Task: estimate the DFT-PBEsol result for rhombohedral Sn2Ge2SSe3 [R3m] (remark: doubtful: it relaxed to a cell whose proportions differ from the given one's by over 8%).
Answer: volume 23.4 Å³ per atom

Q: What does GW (G0W0 from HSE06) give for monoclinic K2CaHfS4 [P2/m]?
A: The computed minimum direct band gap is 2.978 eV.

Task: estimate the DFT-PBEsol result for tetragonal AuAlTe2 [I-42d].
Answer: Voigt–Reuss–Hill shear modulus 19.86 GPa, E_Hill 53.38 GPa, C11 74.21 GPa, C12 48.28 GPa and C13 48.83 GPa

Q: What does DFT-r2SCAN give for AcInTe2 [P21/m]?
A: The static dielectric constant κ is 26.6.

Task: estimate the DFT-HSE06 result for tetragonal AlRh2Si [P4/mmm].
Answer: average DOS within approximately ±0.2 eV of the Fermi level 0.234 states/eV per atom and average Fermi velocity 7.584 10⁵ m/s

Task: estimate the r²SCAN+D3(BJ) result for orthorhombic Zr2Ti2SiGe [Imma].
Answer: ΔEf -0.85 eV per atom

Q: What does DFT-r2SCAN give for AlSc2Zr [P4/mmm] (on the lattice of MgSc2Zr)?
A: The phonon-induced electrical resistivity parallel to the basal plane at 300 K is 56.52 μΩ·cm, the c-axis electron-phonon resistivity at 300 K is 112.2 μΩ·cm, the dimensionless electron–phonon coupling λel-ph is 0.537 and the electron mean free path λ (300 K) is 2.638 nm.

Q: What does LDA (VWN) give for NiRh2Ga3 [P4/mmm]?
A: The computed band-gap energy is 0.00 eV.

Task: estimate the DFT-PBEsol result for orthorhombic Sr2MgBi2 [Cmc2_1].
Answer: K0 29 GPa

Q: What does DFT-r2SCAN give for Na3MoO3F3 [R3] (-1.5% biaxial strain in the (0001) plane) (remark: without LO-TO splitting)?
A: The maximum zone-center phonon frequency (no LO-TO splitting) is 926 cm^-1.

Q: What does DFT-HSE06 give for Mg3NBi [Pm-3m] (at 20 GPa)?
A: The computed minimum direct band gap is 1.616 eV.

Task: estimate the DFT-HSE06 result for hexagonal PdCu [P-6m2].
Answer: computed band-gap energy 0.00 eV
In the lab, PdCu (Pm-3m) shows a band gap of 0 eV (metallic, no gap).